DFT results

Task: estimate the GGA-PBE result for the MnP-type PdSi(001) surface (Pnma) (d_slab = 15.2 Å).
Answer: computed band-gap energy 0.0 eV
In experiments on bulk PdSi (B31, Pnma), the band gap is 0 eV (a metal, no gap).

Task: estimate the HSE06@PBE result for the (11-20) surface plane of rhombohedral InGaS3 (indium gallium sulfide) (R3c) (d_slab = 6.4 Å).
Answer: computed band-gap energy 2.1 eV
Experiment gives bulk InGaS3 (P61) a band gap of 2.73 eV (imaging spectroscopic ellipsometry).

Task: estimate the HSE result for rhombohedral MgCd2Zn3O6 (magnesium cadmium zinc oxide) (R3).
Answer: computed band-gap energy 2.2 eV

Q: What does HSE06@PBE give for ZrSiO4 (I41/amd)?
A: The computed band-gap energy is 6.9 eV.
In experiments on it, the band gap is 6.5 eV (body-centred tetragonal, approximate experimental value).